Simulation summary

[r2SCAN+rVV10] ScK3F6 (space group Ia-3, #206): ΔE_f = -3.6 eV/atom
[r2SCAN+rVV10] Tl3AsSe3 (space group R3m, #160): cell volume per atom = 30 Å^3/atom; vs experimental value: volume = 28.50 Å³/atom (diffraction)
[DFT-r2SCAN] Sc14Pb2N10S3 (space group P-6m2, #187): calculated density = 5.21 g/cm^3, energy above the convex hull of competing phases = 40 meV/atom, cohesion energy = 6.04 eV/atom, DOS at E_F = 0.17 per eV per atom
[DFT-r2SCAN] MnLu2Si4 (space group Amm2, #38): maximum atomic magnetic moment μ_max = 1.68 Bohr magnetons, magnetization = 0.00 T, spin polarization ratio at the Fermi energy (absolute value) = 0.00 %, ferromagnetic stabilization energy relative to the lowest competing magnetic order = -71 meV per magnetic atom